Formula, Symmetry, Case, Method, Remark, Result, measured
LaBiAl₂O₆, P-3m1, -, r²SCAN, -, formation energy -2.68 eV/atom, -
Hg6Si2O7, C2/m, -, GGA-PBEsol, -, electron effective mass 0.44 m_e, -
TiVO₄, Cmmm, -, LDA+U, -, density of states within about 0.2 eV of the Fermi level 0.393 states/eV per atom; spin polarisation near the Fermi level 100 %; largest spin moment on one atom 1.099 μB, -
Cd₂Mg₂ZnTe₅, R3m, -, r²SCAN, -, formation energy -0.75 eV/atom, -
FeCo₃PdNi₃, P-4m2, +1.2% strain applied along the [001] axis, SevenNet-0 (machine-learned potential), -, "energy relative to the unstrained cell 0.455 meV/atom; uniaxial stress, positive in tension 1.092 GPa", -
ZnBi₂O₆, Pmn2₁, -2.4% strain applied along the [010] axis, GGA-PBE, -, "energy relative to the unstrained cell 2.071 meV/atom; uniaxial stress, positive in tension -1.743 GPa", -
wurtzite InP, P6₃mc, -, r²SCAN, -, lattice constant a 4.168 Å; lattice constant c 6.842 Å; density 4.705 g/cm³; mean distance to the nearest neighbour 2.555 Å, "InP (P63mc): a = 4.142, c = 6.801 Å (nanostructure, X-ray diffraction); InP (zincblende, F-43m): density = 4.8 g/cm³"
Sr2AlNbO6, P4/mmm, -, PET-OMat-S (machine-learned potential), without LO-TO splitting, highest zone-center phonon 753 cm-1, -